La2Zr2O5Te2 [I4/mmm] | MACE-MPA-0+D3(BJ) (machine-learned potential) (remark: doubtful: it relaxed to a cell whose proportions differ from the given one's by over 8%) | shear modulus (Hill average) 39.61 GPa | Young's modulus (Hill average) 105.0 GPa | elastic constant C11 176.3 GPa | elastic constant C12 73.68 GPa | elastic constant C13 65.51 GPa | elastic constant C33 145.3 GPa
B-type Sc2O3 [C2/m], -0.75% [001] uniaxial strain | HISS | calculated band gap 6.10 eV [measured: unstrained Sc2O3 (cubic, Ia-3): band gap = 6.0 eV]
β-NaFeO2-type MgSiN2, +0.8% (001) biaxial strain | MS0 | volume 10.7 Å³ per atom
InP | r²SCAN | calculated smallest direct gap 1.039 eV [measured: band gap = 1.42 eV (zincblende, direct)]
Hf2TiSeS5 [P1] | r²SCAN+D3(BJ) | mean distance from S to its 3 nearest neighbours 2.501 Å
Mo2PtB2 [Immm], on the lattice of Mo2CoB2 | r²SCAN+SOC | density of states within about 0.2 eV of the Fermi level 0.361 states/eV per atom
Li2CdI4 [P-42m] | PET-OMat-S (machine-learned potential) | lowest optical phonon at the zone centre (negative if imaginary) 39.38 cm⁻¹
InSiTe3 [P-31m], -2.4% [1-100] uniaxial strain | r²SCAN+D3(BJ) | calculated band gap 0.62 eV
In2Ga3Sb3As2 [R3m] | AM05 | volume 28.7 Å³ per atom
wurtzite CdTe, under an applied pressure of 4 GPa | LDA | volume 30.8 Å³ per atom [measured: CdTe (F-43m) at ambient pressure: volume = 34.01 Å³/atom (diffraction)]
MnZn3Te4 [P-42m], -0.8% (110) biaxial strain | r²SCAN+rVV10 | largest spin moment on one atom 4.497 μB
Na3SeO4H [P-43m] | r²SCAN | energy of formation -1.20 eV per atom
Cu2ZnHfSe4 [I-42m] | GGA-PBEsol (remark: doubtful) | mean electron mass 0.56 electron masses
D03 Mn3Ga [Fm-3m] | GGA-PBEsol (remark: not the ground state; without LO-TO splitting) | top optical phonon 292 cm⁻¹
Hf3N2O3 [Cmcm], in the Ti3N2O3 lattice | GGA-PBEsol | calculated band gap 3.13 eV
K2LuInO4 [P2/m] | GGA-PBEsol | shear modulus (Hill average) 53.55 GPa | Young's modulus (Hill average) 134.9 GPa | Poisson's ratio (Hill average) 0.260 | longitudinal speed of sound in a polycrystal 5.204 km/s | transverse speed of sound in a polycrystal 2.964 km/s
TaIrNiAl [R3m] | GGA-PBEsol | density 13.44 g/cm³ | mean distance to the nearest neighbour 2.562 Å | lattice constant a 4.260 Å | lattice constant c 10.82 Å | mean distance from the Ni site to its 8 nearest neighbours 2.645 Å
Tl4As3Bi [P-43m] | GGA-PBEsol (remark: without LO-TO splitting) | top optical phonon 170 cm⁻¹
TaMoRu3Rh3 [P-6m2] | OFR2 | volume 14.1 Å³ per atom
BaCaGe4O10 [P1] | rigid-ion Morse (force field) (remark: doubtful) | volume 12.4 Å³ per atom
enargite-type Cu3PS4, -0.8% (001) biaxial strain | r²SCAN | volume 16.9 Å³ per atom [measured: unstrained Cu3PS4 (Pmn21): volume = 17.52 Å³/atom (diffraction)]
InAt3 [C2/m] | HSE06+D3(BJ) | mean electron mass 0.51 electron masses
KAlO2 [Pna2_1] | DD-r²SCANH | calculated band gap 7.94 eV
Sr2NiZnN [P4/mmm] | GGA-PBEsol | elastic constant C33 218.3 GPa | elastic constant C44 29.97 GPa | Drude plasma energy (mean over directions) 4.564 eV | Drude plasma energy (in the basal plane) 3.489 eV | Drude plasma energy (along c) 6.176 eV | resistivity times mean free path, ρλ (mean over directions) 12.14 10⁻¹⁶ Ω m²